Simulation summary

* enargite-type copper selenophosphate, biaxially strained by -1% in the (001) plane: r2SCAN lattice parameter along the a axis 7.597 Å, b 6.601 Å, lattice constant c 6.415 Å, mass density 5.549 g/cm3, avg. NN distance rNN 2.306 Å, minimum first-shell distance around Cu 2.373 Å [expt.: Cu3PSe4 (enargite, orthorhombic, Pmn21): a = 7.697, b = 6.661, c = 6.381 Å (powder XRD with Rietveld refinement, on the paper's own axes)]
* PtPd3Ni4 (#8), spin-unpolarized: N12 density of electronic states g(E) within roughly 0.4 eV on either side of the Fermi level 2.100 states/eV per atom
* Rb2PdSSe (#8): HSE06 energy relative to the Imm2 ordering -0.239 meV per atom
* GeSi2 (#63): r2SCAN V/N 17 Å³ per atom
* hexagonal trinickel nitride: vdW-DF-cx density of electronic states g(E) within roughly 0.2 eV on either side of the Fermi level 0.616 states/eV per atom
* CaSbO3 (#12): MACE-MPA-0 (machine-learned potential) V/N 14 Å³ per atom
* Ti4MoSi3 (#65), pressurized to 2 GPa: r2SCAN lattice parameter along the a axis 5.620 Å, b 11.59 Å, lattice constant c 3.583 Å, mass density 5.290 g/cm3, avg. NN distance rNN 2.658 Å, minimum first-shell distance around Si 2.637 Å
* ordered Hf0.5Ti0.5O2 (#119): evGW@r2SCAN calculated lowest direct band-gap energy E_dir 5.300 eV
* CaLaAuGa (F-43m): PBEsol density of electronic states g(E) within roughly 0.4 eV on either side of the Fermi level 0.633 states/eV per atom
* CdHg4SeTe4 (#44), -3% biaxial strain parallel to (001), zero out-of-plane strain: Stillinger-Weber (force field) ΔE vs. the undeformed cell 18.20 meV per atom, half-trace of the in-plane stress tensor (compression negative) -3.125 GPa
* C2N2S2Se (#62), biaxially strained by +2.4% in the (001) plane: r2SCAN+D3(BJ)-ATM effective mass of electrons 0.81 m₀
* ZnGa2SnN4 (#6): r2SCAN calculated lowest direct band-gap energy E_dir 0.616 eV